Calculated properties

monoclinic CuVCl2F [C2/m]
functional: PET-OMat-S (machine-learned potential)
volume: 19.0 Å^3/atom

hexagonal LiNaS2 [P63/mmc], +3% biaxial strain parallel to (0001)
functional: PET-OMAD-S (machine-learned potential)
volume: 19.9 Å^3/atom

cubic TaLaBa2O6 [Fm-3m]
functional: PET-OMAD-S+D3(BJ) (machine-learned potential)
volume: 16.1 Å^3/atom

trigonal ZnHgMgTe3 [P3m1], -4.5% biaxial strain parallel to (0001)
functional: PBE
volume: 31.6 Å^3/atom

orthorhombic CoCrAs2 [Pmc21]
functional: PBEsol
volume: 13.5 Å^3/atom

monoclinic Mo7Ta [C2/m]
functional: r2SCAN
volume: 15.9 Å^3/atom

InGa4AlN6 [Cm]
functional: PBE
volume: 12.2 Å^3/atom

Ga3P2As [P3m1]
functional: PBE+D3(BJ)
volume: 21.5 Å^3/atom

hexagonal tungsten monophosphide [P-6m2]
functional: revPBE
volume: 14.8 Å^3/atom
measured: WP (Pnma): volume 14.39 Å³/atom (diffraction)

trigonal Al2GaAs3 [P3m1]
functional: GFN1-xTB (tight binding)
volume: 22.4 Å^3/atom

zincblende gallium bismide
functional: PBE
volume: 33.6 Å^3/atom

NaBiS2 [R-3m], -1.6% biaxial strain in the (0001) plane
functional: PET-MAD-S 1.6 (machine-learned potential)
volume: 23.5 Å^3/atom

tetragonal Bi3Au [P4/mmm], at 3 GPa
functional: WC
volume: 29.2 Å^3/atom

monoclinic Cu2SrN2 [P2/m], +1.5% biaxial strain parallel to (010)
functional: PBE
volume: 14.7 Å^3/atom

GaScO3 [R-3]
functional: MACE-MPA-0+D3(BJ) (machine-learned potential)
volume: 10.8 Å^3/atom

rhombohedral Ta4ZrC5 [R-3m]
functional: PET-MAD-S 1.6 (machine-learned potential)
volume: 11.5 Å^3/atom

monoclinic SnPbBr4 [C2/m]
functional: rev-vdW-DF2
volume: 35.1 Å^3/atom

rhombohedral MgPbS2 [R-3m]
functional: MACE-MPA-0 (machine-learned potential)
volume: 22.4 Å^3/atom

orthorhombic Si3GeSn2 [Imm2]
functional: PBEsol
volume: 24.9 Å^3/atom

tetragonal CaBe3O4 [I-42m]
functional: r2SCAN
volume: 8.7 Å^3/atom

rhombohedral CdGeCO [R3m]
functional: PBEsol
volume: 15.0 Å^3/atom

InB3N4 [Imm2]
functional: rVV10
volume: 11.3 Å^3/atom

monoclinic Zn7HgTe8 [Pm], +1.5% biaxial strain parallel to (010)
functional: r2SCAN
volume: 29.9 Å^3/atom

MnZn5O6 [P3m1], +1.5% uniaxial strain along [11-20]
functional: PBE
volume: 12.7 Å^3/atom